DFT results

tetragonal LaC2 in I4/mmm, +2% biaxial strain in the (001) plane; GGA-PBEsol; unit-cell edge length a: 3.970 Å; cell parameter along the c axis: 6.512 Å; mass density: 5.274 g/cm^3; average distance from each atom to its closest neighbor: 1.732 Å; minimum distance from La to its nearest neighbors: 2.609 Å; maximum distance from La to its first-shell neighbors: 2.880 Å [experimental value: unstrained LaC2 (body-centred tetragonal, I4/mmm): a = 3.94, c = 6.572 Å; unstrained LaC2 (tetragonal, I4/mmm): density = 5.29 g/cm³ (298 K)]
cubic AlP, at 1 GPa; PET-MAD-S 1.6 (machine-learned potential); V/N: 20.3 Å3/atom
HfZrCN in P4/mmm, No. 123; GGA-PBE; calculated E$_{gap}$: 0.00 eV
hexagonal close-packed Re; r²SCAN; density of states N(E) averaged over approximately E$_F$ ± 0.2 eV: 0.743 states/eV per atom; directionally averaged bare plasma frequency: 7.656 eV; ħω_p,ab: 6.990 eV; unscreened plasma frequency along c: 8.838 eV; direction-averaged ρλ: 6.096 10⁻¹⁶ Ω m²; in-plane ρλ product: 7.310 10⁻¹⁶ Ω m²
Ca$_2$N in R$\bar{3}$m, No. 166, at 1 GPa; GGA-PBEsol; relative change in volume ΔV/V$_0$: -2.749 %
ordered K$_{0.25}$Li$_{0.75}$F in Pm$\bar{3}$m, No. 221; optB88-vdW; V/N: 12.5 Å3/atom
ordered Cd$_{0.5}$Hg$_{0.5}$Se in P$\bar{4}$m2, No. 115; GGA-PBEsol; K$_0$: 52 GPa
Ba2CuO2Cl in R-3m, +1.5% uniaxial strain along [0001], other dimensions held; PET-MAD-S 1.6 (machine-learned potential); minimum optical phonon frequency ω$_{min}$ at the Γ point (imaginary modes negative): 54.13 1/cm
Heusler LiNi$_2$Sn; r²SCAN; V/N: 13.1 Å3/atom [experimental value: volume = 13.25 Å³/atom (diffraction)]
AgCuTi in P3m1; optB88-vdW; V/N: 15.6 Å3/atom
AuCuAl$_2$ in P3m1, No. 156; r²SCAN; K$_0$: 119 GPa
B32 LiGa, -2% biaxial strain in the (001) plane; GGA-PBE; ⟨v$_F$⟩: 6.310 10⁵ m/s; E$_{strain}$: 1.872 meV/atom; direction-averaged in-plane stress σ$_{ip}$ (positive for tension): -1.194 GPa
In in I4/mmm, +1.5% biaxial strain in the (110) plane; GGA-PBEsol; λ$_e$-ph: 0.865; electron mean free path λ (300 K): 10.03 nm [experimental value: unstrained In (fct, I4/mmm): electron–phonon coupling constant = 0.834 (tunnelling spectroscopy)]
Ga$_2$AlAs$_3$ in I$\bar{4}$m2, No. 119; PW91; direction-averaged hole mass m$_h$ (harmonic mean): 0.128 m_0
Cd$_2$HgSSe$_2$ in I$\bar{4}$m2, No. 119; r²SCAN; conduction-band effective mass: 0.06 m_0
ordered Sn$_{0.5}$Ge$_{0.5}$ in F$\bar{4}$3m, No. 216; r2SCAN+SOC; V/N: 28.8 Å3/atom